First-principles data

Within DFT-HSE06, PbLuCuSe3 (lead lutetium copper selenide) [Cmcm, No. 63] is found to have a calculated VBM–CBM gap of 1.83 eV.
Gd2AlSi2 (gadolinium aluminum silicide) [Immm, No. 71] was studied in DFT-r2SCAN, where its theoretical density equals 6.35 g/cm^3, its energy above the convex hull of competing phases equals 15 meV atom⁻¹, its cohesive energy equals 4.92 eV per atom and its D(E_F) equals 0.37 per eV per atom.
iron vanadate (FeVO4) [P21/c, No. 14] was studied in r2SCAN+U, where its B_0 equals 48 GPa. Experiment gives FeVO4 (P2/c) a bulk modulus of 174 GPa (high-pressure powder XRD).
the Zr-Pt-Pb compound Zr2Pt2Pb [P42/mnm, No. 136] (no spin) was studied in DFT-r2SCAN, where its theoretical density equals 13.04 g/cm^3, its cohesive energy equals 6.06 eV per atom and its D(E_F) equals 0.482 per eV per atom.
Within DFT-r2SCAN, zinc (Zn) [R-3m, No. 166] is found to have a formation enthalpy of 0.02 eV per atom.
Within DFT-r2SCAN, Rh4As3Te5 [R3, No. 146] is found to have a theoretical density of 8.53 g/cm^3, an energy above the convex hull of competing phases of 30 meV atom⁻¹, a cohesive energy of 3.98 eV per atom and a D(E_F) of 0.44 per eV per atom.
Sr2SiSe4 [Pnma] was studied in a learned potential, on a structure that the potential relaxed and DFT didn't, where its V_MLIP (MLIP-relaxed geometry, not DFT-relaxed) equals 31.05 Å3/atom, its formation energy from a machine-learning potential on its own relaxed structure without DFT relaxation equals -1.595 eV per atom and its ΔE_MLIP vs. competing phases (MLIP-relaxed, not DFT-relaxed) equals 32 meV atom⁻¹.
alpha-PbO2-type germanium dioxide was studied in DFT-HSE06, where its cell volume per atom equals 9.1 Å3/atom. Experiment gives GeO2 (P42/mnm) a volume of 9.26 Å³/atom (diffraction).
Ti2Mo2AlC3 (titanium molybdenum aluminum carbide) [P63/mmc, No. 194] was studied in DFT-r2SCAN, where its magnetization M equals 0.00 μ_B/atom.
MnFeGa [P-3m1] was studied in DFT-PBE, where its calculated VBM–CBM gap equals 0.00 eV.
Within DFT-HSE06, KB3O5 [Pmc21] is found to have a cell volume per atom of 15.8 Å3/atom.
Cs4PtCN2 [C2/m, No. 12] was studied in DFT-r2SCAN, where its magnetization M equals 0.00 μ_B/atom.